DFT results

- NiMg₃O₄ [Pm3̄m], gap: HSE06, wavelength: 589, thickness: 500: an independent-particle absorption spectrum (r²SCAN+U, shifted to HSE06's gap) calculated height of the onset of absorption above the band gap 0.40 eV, refractive index at 589 nm 1.85, birefringence at 589 nm 0.000
- wurtzite-stannite copper zinc germanium sulfide [Pmn2₁]: an optimally tuned hybrid with spin-orbit coupling calculated band gap 2.02 eV [experiment: band gap 2.02 eV (300 K, polarized absorption)]
- Zn₂GeSiP₄ [I4̄], Sb_{Si}: the study of a defect (r²SCAN, against HSE06's band edges) defect's formation energy in mid-gap, under the growth that favours it 1.24 eV, defect's formation energy in mid-gap on its cheapest site, under the growth that favours it 1.24 eV
- Al₈In₃CoSb₁₂ [P1], (21̄1)-oriented surface: r²SCAN+rVV10 surface energy 0.84 J/m²